Calculated properties

SmHg2 (P6/mmm, No. 191) was studied in DFT-r2SCAN, where its density equals 12.38 g/cm³ and its states at Fermi level equals 0.573 per eV per atom.

Within DFT-HSE06, Rb3AgSnO5 (P-1, No. 2) is found to have a calculated least direct gap of 2.16 eV.

Sr4Ni2O3(PO4)2 (R-3m) was studied in DFT-r2SCAN, where its density equals 4.92 g/cm³, its energy above competing phases equals 71 meV/atom and its cohesive energy equals 5.52 eV/atom.

LiCu3HfS4 (P-43m, No. 215) was studied in DFT-PBE, where its calculated least direct gap equals 1.79 eV.

Within DFT-r2SCAN, Ba3Mn3O7 (C2/c, No. 15) is found to have a net moment of 0.00 μB per atom.

Within DFT-PBE, Pt2Al (C2/m, No. 12) is found to have an energy of formation of -0.80 eV per atom. When Pt2Al (Pmma) is measured, the formation enthalpy is -264 kJ/mol (quoted from the de Boer 1988 and Pretorius 1991 compilations).

Within r2SCAN+rVV10, Zn2GaAlTe4 (I-42m, No. 121) is found to have a density of 4.90 g/cm³, an energy above competing phases of 202 meV/atom, a cohesive energy of 2.81 eV/atom and a states at Fermi level of 0.06 per eV per atom.

Within r2SCAN+rVV10, Ba2As (I4/mmm) is found to have a net moment of 0.00 μB per atom.

EuBiThO5 (P4/nmm, No. 129) was studied in the Hubbard-I limit (on PBEsol, with multiplets scaled to measurement), where its charge-transfer energy from the filled bands to the 4f shell equals 3.4 eV and its valence of the lanthanide in the Hubbard-I limit equals 3.

Within r2SCAN0, lithium cesium sulfate (P2_1/c, No. 14) is found to have a net moment of 0.00 μB per atom.

cubic Laves phase SmRu2 was studied in DFT-PBE, where its density equals 10.59 g/cm³, its energy above competing phases equals 22 meV/atom and its states at Fermi level equals 1.27 per eV per atom.

Within r2SCAN+U, CsCoO2 (Ima2, No. 46) is found to have a volume of 18.0 Å³ per atom.

sodium hexachloroniobate (P312, No. 149) was studied in r2SCAN+rVV10, where its net moment equals 0.00 μB per atom.

Within DD-r2SCANH, potassium phosphide (P6_3/mmc, No. 194) is found to have an excess of the least direct gap over the band gap by DD-r2SCANH of 0.07 eV.

Within diffusion Monte Carlo on cohesion (with LDA's fixed nodes), Ca3TeO6 (P21/c) is found to have a cohesive energy by diffusion Monte Carlo of 4.94 eV per atom.

Within DFT-HSE06, LiBa2AgBi2 (P-6m2, No. 187) is found to have a volume of 33.4 Å³ per atom.

wurtzite-stannite copper cadmium germanium sulfide was studied in DFT-r2SCAN, where its energy of formation equals -0.52 eV per atom.

Within r2SCAN+U, beta-sodium ferrite is found to have a largest atomic moment of 3.70 μB, a magnetisation of 0.00 T and a lead of parallel spins over the best other order of -282 meV per magnetic atom. As measured, it has an ordered moment of 4.2 μB (β, for Fe, 290 K). As measured, NaFeO2 (R-3m) has a saturation moment per atom of 1.25 μB (in a saturating field, pulsed-field magnetization to 25 T).

KNaF2 (Fd-3m, No. 227) was studied in DFT-HSE06, where its calculated band gap equals 8.33 eV.

MgBeC4 (P4_2/nnm, No. 134) was studied in DFT-HSE06, where its calculated band gap equals 4.74 eV.

NaEu2Cu2P3 (R-3m, No. 166) was studied in DFT-PBE, where its density equals 5.52 g/cm³, its energy above competing phases equals 23 meV/atom, its cohesive energy equals 3.58 eV/atom and its states at Fermi level equals 0.98 per eV per atom.

Rb3LiSb4O12 (R3, No. 146) was studied in DFT-r2SCAN, where its calculated band gap equals 2.31 eV.

Within r2SCANh, Ca2FeSeCl4 (P-1, No. 2) is found to have a band gap by r2SCANh of 1.66 eV and an excess of the least direct gap over the band gap by r2SCANh of 0.03 eV.

KSb (P3_121, No. 152) was studied in HSEsol, where its calculated least direct gap equals 1.39 eV, its density equals 3.40 g/cm³ and its energy above competing phases equals 73 meV/atom. Experiment gives KSb (P21/c) a band gap of 0.9 eV and a density of 3.52 g/cm³ (X-ray).

Within DFT-r2SCAN, Ni3ZrS4 (Pm-3n, No. 223) (remark: the magnetic order is undecided) is found to have a largest atomic moment of 0.22 μB, a magnetisation of 0.00 T, a size of the spin polarisation at Fermi level of 0.0 % and a lead of parallel spins over the best other order of -3 meV per magnetic atom.

Within DFT-r2SCAN, Sr3AgNiO5 (Imm2) is found to have a net moment of 0.00 μB per atom.

Within r2SCAN+U, spinel cadmium ferrite (Fd-3m, No. 227) is found to have a lead of parallel spins with both orders on one structure of -21.0 meV per magnetic atom, a change of the lead of parallel spins for each 1% more volume of 1.21 meV per magnetic atom, an excess volume of parallel spins over the opposed order of 0.27 %, a size of the moments with parallel spins over that in the opposed order of 1.01, a share of the antiparallel order's lead that 1% more volume takes away of 5.8 % and a lead of the antiparallel order, with both orders on one structure of 21 meV per magnetic atom.

Within DFT-r2SCAN, Cs2PbSn (Cmm2, No. 35) is found to have a density of 4.63 g/cm³, an energy above competing phases of 168 meV/atom and a cohesive energy of 2.11 eV/atom.

HgAuI3 (I4_122, No. 98) was studied in DFT-PBE, where its energy of formation equals -0.20 eV per atom.

Fe2ClF5 (C2, No. 5) was studied in r2SCAN+U, where its net moment equals 0.00 μB per atom.

NaZnF3 (Im-3) was studied in DFT-r2SCAN, where its density equals 4.06 g/cm³, its energy above competing phases equals 20 meV/atom and its cohesive energy equals 3.79 eV/atom.

Na4TaO4Cl (C2/m, No. 12) was studied in DFT-PBE, where its volume equals 15.2 Å³ per atom.